Computed values

* rutile TiO2 in P42/mnm, (100) surface, 9.2 Å film: DFT-HSE06 theoretical bandgap energy 3.94 eV; vs expt.: bulk TiO2 (rutile, P42/mnm): band gap = 3.0 eV (bulk)
* SnSi2 in P3m1, (11-20) surface, 8.3 Å film, hydrogen-capped: DFT-HSE06 theoretical bandgap energy 1.82 eV
* W2CO in P3m1, (11-20) surface, 7.3 Å film: DFT-PBEsol (remark: doubtful: the gap is so narrow that the bands may be crossed or inverted) theoretical bandgap energy 0.08 eV
* 1T-HfS$_2$: r²SCAN+rVV10 theoretical bandgap energy 1.33 eV; vs expt.: band gap = 2.06 eV (an indirect gap, at 20 K, by optical transmittance and thermoreflectance, on a single crystal)
* triclinic InScSiGeO$_7$ in P1: DFT-HSE06 theoretical bandgap energy 5.19 eV
* GaAlN2 in Pmc21: PBE0@PBE theoretical bandgap energy 5.02 eV
* tetragonal PbMgO$_2$ in P4mm, 2D sheet, layer count 4: r²SCAN+rVV10 theoretical bandgap energy 1.76 eV
* orthorhombic ZrHf$_2$CaBa$_2$O$_9$ in Amm2: HSE06@PBE theoretical bandgap energy 5.27 eV